{"compound": "ordered CoGe0.5Si0.5", "space_group": "C2/m", "system": "(100)-oriented surface, thickness t = 17.3 Å", "method": "DFT (PBEsol)", "remark": "doubtful: it includes the strain energy of another functional's geometry", "specific surface energy [J/m2]": 2.03}
{"compound": "lithia (Li2O)", "space_group": "R-3m", "system": "substitutional N impurity at the O site (N_O), 25% N-doped, under +2% (111) epitaxial strain", "lab value": "undoped Li2O (Fm-3m): optical gap = 6.6 eV (optical absorption)", "method": "PBEsol+D3", "theoretical width of the largest electronic gap close to EF [eV]": 3.736, "theoretical ε(lowest unoccupied) − ε(highest occupied) [eV]": 0.000}
{"compound": "AsIn4PSb2", "space_group": "Pm", "method": "PET-OMat-S+D3(BJ) (machine-learned potential)", "polycrystalline P-wave velocity [km/s]": 3.818, "polycrystalline transverse sound velocity [km/s]": 2.079, "ΘD (elastic) [K]": 220.2}
{"compound": "Al2GaN3", "space_group": "P3m1", "system": "substitutional Sn impurity at the Ga site (Sn_Ga), substituted fraction x = 1/4", "method": "RPBE", "remark": "doubtful: it includes the strain energy of another functional's geometry", "energy of substitution [eV]": 3.68}
{"compound": "KNaO6Sb2", "space_group": "R3", "method": "DFT (PBE)", "polycrystalline transverse sound velocity [km/s]": 2.553, "ΘD (elastic) [K]": 339.4}
{"compound": "zinc-blende ZnSe", "space_group": "F-43m", "lab value": "band gap = 2.7 eV (zincblende, 298 K)", "method": "PBE0@PBE", "theoretical direct band gap [eV]": 3.105}
{"compound": "Br6Cl6KRb3Se2", "space_group": "R3m", "method": "SevenNet-l3i5 (machine-learned potential)", "remark": "doubtful: it includes the strain energy of another functional's geometry", "ΔEf [eV/atom]": -1.07}
{"compound": "MoS2Se2Ti", "space_group": "P3m1", "system": "substitutional As impurity at the S site (As_S) (next to 3 Mo), substituted fraction x = 1/8", "method": "DFT-LDA", "remark": "doubtful: it includes the strain energy of another functional's geometry", "energy of substitution [eV]": 1.88}
{"compound": "SeTe5", "space_group": "C2", "system": "(100)-oriented surface, thickness t = 17.6 Å", "method": "DFT (PBEsol)", "specific surface energy [J/m2]": 0.52}
{"compound": "BrIn2P", "space_group": "Pmn2_1", "method": "PBEsol+D3(BJ)", "V/N [Å³/atom]": 25.4}
{"compound": "ferroelectric LN", "system": "(11-20)-oriented surface, thickness t = 10.3 Å", "method": "DFT (PBE)", "remark": "doubtful: it includes the strain energy of another functional's geometry", "specific surface energy [J/m2]": 0.94}
{"compound": "Cl2InY", "space_group": "R3m", "system": "sheet, thickness of 2 layers", "method": "PBE+D3(BJ)", "average nearest-neighbour interatomic distance [angstrom]": 2.748, "geometric thickness (center to center of the outermost atoms) [angstrom]": 15.09, "average layer spacing d_avg [angstrom]": 9.045}
{"compound": "TaW", "space_group": "Cmmm", "system": "(010)-oriented surface, thickness t = 9.2 Å", "method": "DFT (PBE)", "average nearest-neighbour interatomic distance [angstrom]": 2.747, "vertical distance between the film's topmost and bottommost nuclei [angstrom]": 6.973, "minimum nearest-neighbour distance [angstrom]": 2.700}
{"compound": "zinc-blende ZnS", "space_group": "F-43m", "lab value": "formation enthalpy = -206 kJ/mol (298 K, thermochemical tables)", "method": "r2SCAN meta-GGA", "ΔEf [eV/atom]": -0.98}
{"compound": "Ag2Mg", "space_group": "Cmcm", "system": "(001)-oriented surface, thickness t = 9.5 Å", "method": "DFT (PBEsol)", "specific surface energy [J/m2]": 0.93}
{"compound": "As3HgNaSbSc3", "space_group": "R3m", "method": "vdW-DF-C09", "remark": "doubtful: it includes the strain energy of another functional's geometry", "ΔEf [eV/atom]": -0.46}
{"compound": "α-germanium", "lab value": "volume = 22.64 Å³/atom (298 K, diffraction)", "method": "SevenNet-l3i5 (machine-learned potential)", "V/N [Å³/atom]": 23.8}
{"compound": "Mo2NbW2", "space_group": "Fmm2", "system": "(010)-oriented surface, thickness t = 6.7 Å", "method": "AM05", "remark": "doubtful: it includes the strain energy of another functional's geometry", "specific surface energy [J/m2]": 3.43}
{"compound": "LiN3Na2O6", "space_group": "Imm2", "system": "(010)-oriented surface, thickness t = 5.1 Å", "method": "HSE06@PBE", "theoretical band gap Eg [eV]": 4.41}
{"compound": "AlAsInSb", "space_group": "R3m", "system": "(11-20)-oriented surface, thickness t = 8.8 Å", "method": "DFT (PBE)", "average nearest-neighbour interatomic distance [angstrom]": 2.569, "vertical distance between the film's topmost and bottommost nuclei [angstrom]": 7.236, "minimum nearest-neighbour distance [angstrom]": 2.447}
{"compound": "Ag3In", "space_group": "C2/m", "system": "(100)-oriented surface, thickness t = 10.1 Å", "method": "DFT (PBE)", "vacuum work function [eV]": 4.12}
{"compound": "ordered In0.5Ga0.5S", "system": "substitutional Cd impurity at the Ga site (Cd_Ga) in a sheet, substituted fraction x = 1/9", "method": "DFT (PBEsol)", "theoretical width of the largest electronic gap close to EF [eV]": 1.391, "theoretical ε(lowest unoccupied) − ε(highest occupied) [eV]": 0.232}
{"compound": "rock-salt cadmium(II) oxide", "system": "neutral Cd self-interstitial (Cd_i), periodic cell with 32 atoms", "lab value": "undoped CdO (Fm-3m): band gap = 0.84 eV (100 K, thermoreflectance)", "method": "HSE06 hybrid DFT", "theoretical width of the largest electronic gap close to EF [eV]": 0.273, "theoretical ε(lowest unoccupied) − ε(highest occupied) [eV]": 0.000}
{"compound": "CN2Zr3", "space_group": "Immm", "method": "LAK", "remark": "doubtful: it includes the strain energy of another functional's geometry", "ΔH_mix relative to ZrN (Fm-3m) and ZrC (Fm-3m) [meV per atom]": -59.74}
{"compound": "Mg3OSe5Zn3", "space_group": "R3", "method": "PBE+D3", "theoretical width of the largest electronic gap close to EF [eV]": 1.536, "theoretical ε(lowest unoccupied) − ε(highest occupied) [eV]": 1.536}
{"compound": "AlGaIn2S3Se3", "space_group": "P1", "method": "DFT (PBE)", "V/N [Å³/atom]": 22.3}
{"compound": "ordered Mg0.5Cd0.5Se", "space_group": "R3m", "system": "(11-20)-oriented surface, thickness t = 4.3 Å", "method": "DFT (PBEsol)", "theoretical band gap Eg [eV]": 2.46}
{"compound": "TiCoSi", "space_group": "P31m", "system": "Ga substituting for Si (next to 3 Co and 6 Ti), 1 in 9", "method": "DFT (PBE)", "a-axis lattice constant [angstrom]": 6.047, "lattice parameter c [angstrom]": 3.715, "mean dopant-site bond length (CN = 9) [angstrom]": 2.543, "ΔV/V (per-atom volumes) [%]": 0.810}
{"compound": "ordered Hf0.5Zr0.5N", "space_group": "P4/mmm", "system": "(110)-oriented surface, thickness t = 9.0 Å", "method": "rVV10", "remark": "doubtful: it includes the strain energy of another functional's geometry", "specific surface energy [J/m2]": 1.69}
{"compound": "MoNiSi", "space_group": "F-43m", "system": "(110)-oriented surface, thickness t = 9.9 Å", "method": "AM05", "magnetic moment [Bohr magnetons per atom]": 0.23}
{"compound": "Ni3Si", "space_group": "Pm-3m", "system": "neutral H interstitial, 32-atom cell, Si-rich", "method": "DFT-LDA", "remark": "doubtful: it includes the strain energy of another functional's geometry", "formation energy E_f [eV]": -0.74}
{"compound": "SnSb2Te4", "space_group": "R-3m", "method": "DFT (PBE)", "theoretical ε(lowest unoccupied) − ε(highest occupied) [eV]": 0.081}